PBEsol+DMFT at 600 K with a fixed double counting, paramagnetic run on Fe5Ga3Ge2 (Cmcm) finished: DMFT-calculated electronic gap of the paramagnet = 0.0 eV, DMFT quasiparticle mass enhancement m*/mb = 2.86, Sommerfeld constant per formula unit calculated within DMFT = 131.1 mJ/(mol K²), largest DMFT instantaneous local moment m_inst along the spin quantisation axis = 2.11 μB, maximum single-axis long-lived local moment of the paramagnetic phase from DMFT = 1.36 μB
r²SCAN run on infinite-layer FeSrO2, (112) slab (remark: may be polar) finished: surface energy γ = 1.48 J/m^2
r²SCAN run on MoZnSr2O6 (I4/m, No. 87) finished: formation energy per atom = -2.59 eV per atom
r²SCAN run on Nb2ZrC2 (C2/c, No. 15) finished: volumetric mass density = 7.20 g/cm³, formation energy with respect to competing phases = 71 meV atom⁻¹, crystal binding energy relative to isolated atoms = 7.44 eV per atom, total DOS at the Fermi energy = 0.46 per eV per atom
r²SCAN run on Mn7SmO12 (Im-3, No. 204) (remark: 4f moments left out) finished: net magnetic moment μ = 1.40 μ_B/atom
r²SCAN+U run on calcite-type VBO3 finished: maximum on-site magnetic moment = 1.61 μB, volume magnetization μ0M = 0.52 T, energy gain of the FM state over the most stable alternative spin configuration = 7 meV per magnetic atom [observed: saturation moment per atom = 0.362 μB (single crystal, static magnetisation)]
r²SCAN+DMFT on the frontier bands at 600 K, paramagnetic run on VGa4O8 (C2/m, No. 12) finished: PM-phase gap of the frontier-band model within DMFT = 2.62 eV, frontier-band DMFT long-time local moment = 1 μB
r²SCAN+U run on Ni3Li2F8 (C2/m, No. 12) (remark: the magnetic order is undecided) finished: maximum on-site magnetic moment = 1.75 μB, volume magnetization μ0M = 0.48 T, energy gain of the FM state over the most stable alternative spin configuration = 0.0 meV per magnetic atom
r²SCAN run on HfZr2Se6 (P-3m1) finished: shear modulus = 18 GPa, Young's modulus E = 44 GPa
r²SCAN run on Cr2Ta2C3 (C2/m, No. 12), (31-1) slab finished: electron work function = 4.08 eV
a learned potential, Reuss's bound at 300 K, on a structure that the potential relaxed and DFT didn't run on chalcopyrite ZnSiP2 (I-42d) finished: KR (300 K, MLIP) = 93.2 GPa [observed: bulk modulus = 97.5 GPa (powder)]
r²SCAN run on Cr3Si-type HgTi3 finished: atomic volume = 17.3 Å^3/atom [observed: volume = 17.44 Å³/atom (diffraction)]
r²SCAN run on AgLiF3 (Cmmm, No. 65) finished: volumetric mass density = 4.68 g/cm³, formation energy with respect to competing phases = 54 meV atom⁻¹, crystal binding energy relative to isolated atoms = 3.41 eV per atom
r²SCAN run on Fe5Ge2 (R-3m, No. 166) finished: atomic volume = 12.4 Å^3/atom
HSE run on tetragonal perovskite HfSrO3 finished: calculated bandgap = 5.72 eV [observed: HfSrO3 (cubic perovskite, Pm-3m): band gap = 6.1 eV]
r²SCAN run on Ca2NI (P63/mmc) finished: calculated bandgap = 2.75 eV